Simulation summary

| Compound | Space group | System | experiment | Functional | Remark | Result |
|---|---|---|---|---|---|---|
| WV2RuO10 | Pmn2_1, #31 | (001) plane strained biaxially by +2% | - | DFT-r2SCAN | - | E(ε) − E(0) 5.306 meV atom⁻¹; mean in-plane stress (negative in compression) 2.730 GPa |
| TiFeLa2S6 | Fm-3m, #225 | 3 GPa | - | DFT-r2SCAN | - | mean atomic volume 19.1 Å3/atom |
| ordered Cd0.5Zn0.5Ge2O5 | Amm2, #38 | - | - | HSE06@PBE | - | calculated minimum direct band gap 3.639 eV |
| Pd2SrAs2 | I4/mmm, #139 | +3% biaxial strain in (001), no Poisson relaxation | unstrained Pd2SrAs2 (ThCr2Si2 type, collapsed tetragonal, I4/mmm): band gap 0 eV (a metal, no gap) | DFT-r2SCAN | - | calculated VBM–CBM gap 0.00 eV |
| Cs2SnI6 (dicesium tin hexaiodide) | Fm-3m, #225 | - | - | PET-MAD-S 1.6 (machine-learned potential) | - | longitudinal wave velocity of the polycrystalline aggregate 1.843 km/s; transverse sound velocity vt of the polycrystalline aggregate 0.975 km/s; Debye temperature from elastic wave velocities 91.25 K |
| Al3B5N8 | Pmm2, #25 | - | - | DFT (LDA) | - | electron effective mass m* 0.69 m_0 |
| ordered PtGe0.5Si0.5 | Pmn2_1, #31 | - | - | PET-MAD-S 1.6 (machine-learned potential) | - | mean atomic volume 15.8 Å3/atom |
| auricupride (Cu3Au) | - | - | volume 13.08 Å³/atom (diffraction) | DFT-PBEsol | - | mean atomic volume 12.8 Å3/atom |
| NiCo2Ti | P4/mmm, #123 | (100) plane strained biaxially by -1.6% | - | DFT-r2SCAN | doubtful | average DOS within approximately ±0.2 eV of the Fermi level 0.640 states/eV per atom; Fermi velocity averaged over the Fermi surface 2.862 10⁵ m/s; spin polarization P close to the Fermi level -86.32 %; highest spin magnetic moment among all atomic sites 1.245 μB |
| rock-salt hafnium(III) nitride | Fm-3m, #225 | - | formation enthalpy -88.24 kcal/mol (cubic) | WC | - | formation energy from the elements -1.93 eV per atom |
| VMnInO6 | P4_2nm, #102 | - | - | PBE+U | - | unit cell dimension a 4.664 angstrom; lattice parameter c 9.092 angstrom |
| Zn2PCl | P3m1, #156 | - | - | PBE+D3(BJ) | - | mean atomic volume 22.0 Å3/atom |